rutile-type silica (100), 4.2 Å film by RPBE -> CBM depth below vacuum 4.31 eV [experiment: SiO2 (amorphous): electron affinity 0.9 eV (298 K)]
MoS<sub>2</sub>Te<sub>2</sub>W, 2D sheet by PBEsol (remark: doubtful) -> CBM depth below vacuum 4.74 eV
chromatite (calcium chromate), (110) surface, 7.8 Å film by WC (remark: doubtful) -> CBM depth below vacuum 4.95 eV
C<sub>2</sub>NbTa in P-6m2 by LDA -> V/N 11.2 Å³ per atom
SeTeW in P-3m1, 2D sheet, 2 layers by r2SCAN+D3(BJ) -> calculated direct gap E<sub>g</sub>,dir 1.457 eV
bulk Janus 3R-MoSSe, 2D sheet, 3 layers by optB86b-vdW (remark: doubtful) -> valence band maximum below the vacuum level 4.15 eV
Al<sub>3</sub>Hf<sub>2</sub> (100) in Fdd2, 4.7 Å film by r2SCAN -> surface energy per unit area 1.89 J/m^2
CsKTe3 in Cmc21 by PBE (remark: without LO-TO splitting) -> highest phonon wavenumber at q = 0 (without LO–TO splitting) 147 cm⁻¹
GaInSeTe in R3m, 2D sheet, 3 layers by PBE+D3(BJ) -> energy of cleavage 0.32 J/m^2
As<sub>3</sub>Ga<sub>2</sub>In<sub>2</sub>Sb (010) in Cm, 6.3 Å film by PET-OMAD-S (machine-learned potential) -> surface energy per unit area 0.51 J/m^2
Al4AsP3 in P-43m by GW (G₀W₀@PBE) -> calculated energy gap 1.92 eV
TaAlB4 in Pmmm, Ga substituting for Al, 1 in 4 by PBE -> electronic DOS in a window of about ±0.4 eV centered on the Fermi energy 0.201 states/eV per atom
silicon nitride (Si<sub>3</sub>N<sub>4</sub>), (0001) thin film, about 7 Å thick by PBEsol -> valence band maximum below the vacuum level 5.56 eV
MgZnO2 in R-3m, (10-10) surface, 5.3 Å film by HSE06@PBE -> valence band maximum below the vacuum level 6.42 eV
WMoO6 in P4/nmm by PBE -> calculated largest gap near E<sub>F</sub> 0.225 eV, calculated electronic gap between occupied and empty levels 0.225 eV
rutile (titanium dioxide) by rigid-ion Morse (force field) -> V/N 10.5 Å³ per atom [experiment: volume 10.38 Å³/atom (diffraction)]
YMoSe3 in P3m1 by LDA -> electronic DOS in a window of about ±0.2 eV centered on the Fermi energy 0.873 states/eV per atom, spin polarisation of the electronic states near the Fermi level -0.46 %, largest single-site spin moment (m<sub>max</sub>) 0.119 μ_B
SrSiO3 in Pm-3m, neutral Si vacancy, 40-atom cell, from the pure elements by PBEsol -> formation enthalpy 11.04 eV
Nb<sub>2</sub>NiS<sub>5</sub> in Cmcm, 2D sheet, 2 layers by PBE+D3(BJ) (remark: doubtful) -> electronic DOS in a window of about ±0.2 eV centered on the Fermi energy 0.212 states/eV per atom
CoFeMn<sub>2</sub>Ni<sub>12</sub> in I4/mmm by MEAM (force field) -> Hill shear modulus 79.23 GPa, Young's modulus E in the Hill approximation 207.8 GPa, ω<sub>max</sub>(Γ) of the simulation cell 311.4 cm⁻¹, energy of mixing ΔE<sub>mix</sub> (reference states: MnCoNi<sub>6</sub> and MnFeNi<sub>6</sub>, both in space group P4/mmm) 10.57 meV atom⁻¹
rock-salt strontium telluride (110) in Fm-3m, 4.7 Å film by PBE -> CBM depth below vacuum 2.06 eV [experiment: SrTe (Fm-3m): electron affinity 2.4 eV (temperature dependence of conductivity and thermionic emission)]
antimony telluride (Sb<sub>2</sub>Te<sub>3</sub>), 2D sheet by PBE -> valence band maximum below the vacuum level 4.92 eV
Fe2W2Ni in Cmmm by r2SCAN (remark: doubtful: the cell and its end members may not have kept one structure) -> energy of mixing ΔE<sub>mix</sub> (reference states: Fe<sub>4</sub>Ni and W<sub>4</sub>Ni, both in space group Fmmm) 336.7 meV atom⁻¹
CoAgAl2 in P4/mmm by LDA -> magnetic moment per atom 0.10 μB/atom
C<sub>2</sub>GeSi<sub>3</sub> in C2 by PBEsol -> B<sub>0</sub> 151 GPa
potassium tetrafluoroaluminate (KAlF<sub>4</sub>) in I-4m2 by HSE06@PBE -> calculated direct gap E<sub>g</sub>,dir 8.632 eV
BaO<sub>12</sub>Sn<sub>4</sub>Sr<sub>3</sub> in Pmm2 by PBEsol -> mean Ba–neighbor distance (5 nearest neighbors) 2.705 Å
HfNb<sub>2</sub>O<sub>8</sub>Ti in C222 by PBE -> electronic DOS in a window of about ±0.4 eV centered on the Fermi energy 0.463 states/eV per atom, spin polarisation of the electronic states near the Fermi level 50.89 %, largest single-site spin moment (m<sub>max</sub>) 0.635 μ_B, energy of mixing ΔE<sub>mix</sub> (reference states: HfTi<sub>3</sub>O<sub>8</sub> and HfNb<sub>3</sub>O<sub>8</sub>, both in space group C222) -39.25 meV atom⁻¹
HgLa<sub>2</sub>PbSi<sub>2</sub> in Imm2 by PBEsol -> cell parameter a 4.377 Å, unit-cell parameter b 4.567 Å, c 15.14 Å, calculated density 8.139 g/cm3, mean NN distance 2.791 Å, minimum interatomic distance 2.474 Å
AlInN<sub>2</sub> (010) in Pmn2<sub>1</sub>, 11.8 Å film by LDA (remark: doubtful: it includes the strain energy of another functional's geometry) -> surface energy per unit area 3.74 J/m^2
InGaSSe in P3m1, sheet, 2 layers by PET-OMat-S+D3(BJ) (machine-learned potential) -> energy of cleavage 0.29 J/m^2
zirconium ditelluride (ZrTe<sub>2</sub>) in P-3m1, 2D sheet, 3 layers by LDA -> energy of cleavage 0.38 J/m^2